- tetragonal TaMo₃ (100) surface (space group P4/nmm), 9.5 Å film: HSE06 near-Fermi-level density of states (DOS, window half-width ≈ 0.2 eV) 0.661 states/eV per atom
- tetragonal Ca₂ScRh₇P₃ (space group I-4m2), La_Ca, 1 in 4: r2SCAN+SOC (remark: doubtful: it includes the strain energy of another functional's geometry) energy of substitution -0.78 eV
- triclinic V₂Ni₁₃ (space group P-1), Va_V⁰, 30-atom cell: PBEsol mean outward displacement of first-shell atoms from the defect site -0.022 Å, maximum host-atom displacement Δr_max 0.042 Å
- monoclinic Ti₂Nb₃Ta₂C₇ (space group Cm), Ta_Ti⁰ (site 2 of 2), 42-atom cell: HSE06 near-Fermi-level density of states (DOS, window half-width ≈ 0.4 eV) 0.270 states/eV per atom
- orthorhombic GaAl₄PAs₄ (space group Imm2): SevenNet-0 (machine-learned potential) atomic volume 23.0 Å³/atom
- orthorhombic SrCaMgPBi (space group Cmc2₁): PBEsol+D3 hole effective mass mh* harmonically averaged over directions 0.264 m0
- orthorhombic SrFeGa₄ (space group Pmma): PBEsol near-Fermi-level density of states (DOS, window half-width ≈ 0.4 eV) 0.626 states/eV per atom, spin polarization ratio near the Fermi energy -20.12 %, largest atomic spin magnetic moment 0.543 μB
- tetragonal W₂CoPt (100) surface (space group I4/mmm), 7.5 Å film: HSE06 E_vac − EF 4.63 eV
- hexagonal ZrCuAl (space group P-6m2), Cu_Al⁰, 36-atom cell: SOGGA near-Fermi-level density of states (DOS, window half-width ≈ 0.4 eV) 0.699 states/eV per atom
- AgCNS (space group Pnnm), Hg substituting for Ag, 1 in 8: DD-r2SCANH (remark: doubtful) calculated largest energy gap near the Fermi level 1.830 eV; vs experiment: AgCNS (C2/c): band gap 3.4 eV (powder, nanostructure, diffuse reflectance)
- tetragonal Ca₅Pd₄Ag (101) surface (space group P4/mmm), 13.7 Å film: r2SCAN (remark: doubtful) near-Fermi-level density of states (DOS, window half-width ≈ 0.2 eV) 0.468 states/eV per atom
- trigonal TiV₃C₂P₂ (space group P3m1), S_P (next to 3 Ti and 3 V), 1 in 8: PBEsol energy of substitution -0.45 eV
- tetragonal MgAg₂Cu (100) surface (space group I-4m2), 5.9 Å film: HSE06 near-Fermi-level density of states (DOS, window half-width ≈ 0.2 eV) 0.322 states/eV per atom
- rhombohedral NiF₃ (11-20) surface (space group R-3), 4.8 Å film: PBEsol calculated E_gap 0.21 eV
- ZrCo₂Ni₄, slab model of the (101) surface, about 11 Å thick (on the ordered crystal's own axes), with Pt for the outermost Ni: HSE06 (remark: doubtful) E_vac − EF 4.84 eV
- rhombohedral Co₂Pt₂Ni₃ (11-20) surface (space group R3m), 6.5 Å film: r2SCAN surface formation energy 2.09 J m-2
- orthorhombic MgCdTe₂ (space group Fdd2): HSE06 calculated E_gap 2.38 eV
- rhombohedral Cs₄RbCuSb₂ (space group R-3m): HSE12 calculated lowest direct band-gap energy E_dir 1.786 eV
- KFeS3 (space group R-3m): PBEsol elastic stiffness coefficient c44 8.40 GPa, ω_max(Γ) of the simulation cell 432.2 cm-1, Poisson's ratio (Voigt–Reuss–Hill average) 0.316, polycrystalline longitudinal elastic wave velocity vl 4.159 km/s, transverse elastic wave velocity in the polycrystal 2.156 km/s, elastic Debye temperature θD 261.3 K
- MoP2 (space group Cmc21), Cr substituting for Mo, 1 in 12: r2SCAN+rVV10 near-Fermi-level density of states (DOS, window half-width ≈ 0.4 eV) 0.169 states/eV per atom
- hexagonal Ti₃Fe₃As₂P (space group P-6): optB88-vdW calculated E_gap 0.00 eV
- triclinic Sn₄Si₄C₅Ge₃ (space group P1), Fe_Si (site 2 of 4), 1 in 8: HSE06 (remark: doubtful: it includes the strain energy of another functional's geometry) energy of substitution 0.85 eV
- trigonal WMoCuAl₉ (space group P312), Ga_Al (site 4 of 4), 1 in 27: HSE06 near-Fermi-level density of states (DOS, window half-width ≈ 0.4 eV) 0.401 states/eV per atom
- monoclinic V₄O₉Br (space group Cm), middle pair: PBEsol total magnetization of the cell 2 μB, largest atomic spin magnetic moment 0.477 μB
- hexagonal Co₄PdNi (space group P-6m2), Va_Co⁰ (next to 9 Co and 3 Pd), 54-atom cell: r2SCAN near-Fermi-level density of states (DOS, window half-width ≈ 0.4 eV) 0.732 states/eV per atom, spin polarization ratio near the Fermi energy -59.81 %, largest atomic spin magnetic moment 2.019 μB
- tetragonal YPt₂Cu₂ (space group I4/mmm): r2SCAN atomic volume 17.2 Å³/atom
- IrN2 (space group P21/c), Si substituting for Ir, 1 in 12: r2SCAN energy of substitution -1.20 eV
- Mg2SnZnO4 (space group Pm), Bi substituting for Sn, 1 in 4: HSE06 energy of substitution 1.69 eV
- monoclinic Pb₂O₃ (001) surface (space group P2₁/c), 14.4 Å film: HSE06 ionization energy 6.18 eV
- tetragonal Hf₂TaAu (110) surface (space group P4/mmm), 7.1 Å film: r2SCAN average nearest-neighbor distance 2.842 Å, film thickness (nucleus to nucleus) 4.774 Å, separation of the closest pair of atoms 2.761 Å
- monoclinic Pb₄CdTe₅ (100) surface (space group C2/m), 3.9 Å film: HSE06 ionization energy 4.67 eV
- cubic TiPdNiAl (110) surface (space group F-43m), 8.5 Å film: HSE06 (remark: doubtful: it includes the strain energy of another functional's geometry) surface formation energy 1.69 J m-2